First-principles data

Q: What does PET-OMat-S (machine-learned potential) give for a sheet of LiBr (+3.2% biaxial strain in its plane)?
A: The lowest zone-centre optic mode frequency (negative when imaginary) is 62.58 cm⁻¹.

Task: estimate the DFT (PBEsol) result for OsSi [Pm-3m] (+4.5% shear strain between [110] and [001]).
Answer: tangential stress 4.303 GPa

Q: What does DFT (PBE) give for monoclinic HfSi5N8 [#6]?
A: The conduction-band effective mass is 0.91 mₑ.

Q: What does rev-vdW-DF2 give for orthorhombic NiSb2 [#58]?
A: The density of states within about 0.2 eV of the Fermi energy is 0.449 states/eV per atom.

Q: What does DFT-LDA give for trigonal HfZr2S6 [#164] (-2.4% equibiaxial strain in (10-10))?
A: The total energy per atom referenced to zero strain is 12.89 meV/atom and the mean in-plane stress σ∥ (positive = tensile) is -4.691 GPa.

Q: What does AM05 give for hexagonal Ga3N2P [#186]?
A: The average volume per atom is 14.2 Å^3/atom.

Q: What does DFT (PBEsol) give for tetragonal Pb2TiSnO6 [#107] ((001) biaxial strain, ε∥ = -1.5%, ε⊥ = 0)?
A: The average nearest-neighbour interatomic distance is 2.061 Å, the min. O–1NN distance is 1.874 Å and the distance from O to its farthest first-shell neighbor is 2.065 Å.

Experiment gives Sr2MgReO6 (I4/mmm) a volume of 12.30 Å³/atom (diffraction).
Q: What does DFT (PBE) give for Sr2MgReO6 [Fm-3m]?
A: The average volume per atom is 12.7 Å^3/atom.

Q: What does PET-OMat-S (machine-learned potential) give for KLiS2 [P3m1]?
A: The lowest zone-centre optic mode frequency (negative when imaginary) is -102.8 cm⁻¹.

Q: What does DFT-LDA give for tetragonal Zr2CN [#123] (+1.5% axial strain in the [001] direction)?
A: The density of states within about 0.2 eV of the Fermi energy is 0.251 states/eV per atom, the mean Fermi speed is 7.971 10⁵ m/s, the total energy per atom referenced to zero strain is 4.239 meV/atom and the uniaxial stress (tension positive) is 7.369 GPa.

Q: What does DFT (PBEsol) give for TiSiC2 [P3m1] (-2.4% uniaxial strain along [11-20], other dimensions held) (remark: doubtful)?
A: The hole effective mass (harmonic mean over directions) is 1.556 mₑ.

Task: estimate the DFT (PBEsol) result for hexagonal Ni4MgGe [#187] (external pressure of 5 GPa).
Answer: density of states within about 0.2 eV of the Fermi energy 0.607 states/eV per atom

Q: What does r2SCAN meta-GGA give for orthorhombic FeNi3B2 [#42] (+3% axial strain in the [010] direction) (remark: not the ground state)?
A: The computed bandgap energy is 0.00 eV.

Q: What does r²SCAN+rVV10 give for baddeleyite-type NbNO [P21/c]?
A: The conduction-band effective mass is 1.03 mₑ.

Task: estimate the DFT (PBEsol) result for cubic KWO3 [#221].
Answer: ΔHf -2.23 eV atom⁻¹

Q: What does GFN1-xTB (tight binding) give for trigonal TaW2MoSe8 [#156] (-2.4% equibiaxial strain in (0001))?
A: The average volume per atom is 18.2 Å^3/atom.

Task: estimate the DFT (PBEsol) result for monoclinic Ge7C [#12] (+2.25% equibiaxial strain in (001)).
Answer: average volume per atom 20.5 Å^3/atom

Measurements on unstrained MgS (Fm-3m) find a volume of 17.61 Å³/atom (diffraction).
Q: What does PBE+D3(BJ) give for MgS [F-43m] (+0.75% uniaxial strain along [111])?
A: The average volume per atom is 22.3 Å^3/atom.

Q: What does DFT (PBE) give for monoclinic Be2NiCdAl2 [#6] (external pressure of 12 GPa)?
A: The density of states within about 0.4 eV of the Fermi energy is 0.357 states/eV per atom.

Q: What does DFT-LDA give for trigonal In3GaSe4 [#156] (remark: doubtful: the gap is so narrow that the bands may be crossed or inverted)?
A: The computed bandgap energy is 0.13 eV.

Q: What does HSE06@PBE give for tetragonal AgBiO2 [#99]?
A: The computed minimum direct band gap is 1.571 eV.

Q: What does PBE0@PBE give for tetragonal CsNaTe [#129] (at the lattice parameters of CsNaSe)?
A: The computed minimum direct band gap is 3.961 eV.

Measurements on unstrained NiFe (P4/mmm) find a volume of 11.49 Å³/atom (diffraction).
Q: What does EAM (force field) give for tetrataenite (NiFe) (-1.5% equibiaxial strain in (100))?
A: The average volume per atom is 11.1 Å^3/atom.

Experimentally, unstrained BN (zincblende, F-43m) has a density of 3.49 g/cm³ (ceramic, sintered compact).
Q: What does DFT (PBE) give for c-BN (-1% equibiaxial strain in (001))?
A: The mass per unit volume is 3.518 g/cm³, the average nearest-neighbour interatomic distance is 1.561 Å, the min. N–1NN distance is 1.561 Å, the distance from N to its farthest first-shell neighbor is 1.561 Å and the strain perpendicular to the (001) plane is 0.428 %.

Task: estimate the DFT (PBEsol) result for tetragonal Hf5Nb3C8 [#123] ((100) biaxial strain, ε∥ = +1.5%, ε⊥ = 0) (remark: doubtful).
Answer: total energy per atom referenced to zero strain 10.64 meV/atom

Task: estimate the r2SCAN meta-GGA result for rhombohedral Li3Fe3PdO8 [#166] (-0.8% equibiaxial strain in (0001)).
Answer: strain perpendicular to the (0001) plane 0.524 %

Task: estimate the PBE+D3(BJ) result for tetragonal CuIn3As2Se2 [#115] (+3% axial strain in the [110] direction).
Answer: total energy per atom referenced to zero strain 2.851 meV/atom and uniaxial stress (tension positive) 1.230 GPa

Q: What does GW (G₀W₀@PBE) give for Al2PAs [P3m1]?
A: The computed minimum direct band gap is 2.775 eV.

Measurements on SiC (P63mc) find a band gap of 3.26 eV (4H, below 5 K).
Q: What does GW (G₀W₀@PBE) give for 4H-SiC [#186]?
A: The computed bandgap energy is 3.06 eV.

Task: estimate the DFT (PBEsol) result for rhombohedral Au4InSb [#146].
Answer: mass per unit volume 14.42 g/cm³, average nearest-neighbour interatomic distance 2.818 Å, lattice parameter along the a axis 5.523 Å, c 13.39 Å and mean Sb-site bond distance (CN = 16) 3.273 Å

Task: estimate the DFT (PBEsol) result for β-FeP4 [C2/c] (-3% biaxial strain in the (001) plane) (remark: doubtful).
Answer: hole effective mass (harmonic mean over directions) 0.748 mₑ

Q: What does rSCAN give for calcite-type VBO3 (AFM, alternating (0001) planes) (remark: doubtful: it includes the strain energy of another functional's geometry)?
A: The ΔE with respect to the FM-initialized state is 37.03 meV per V atom.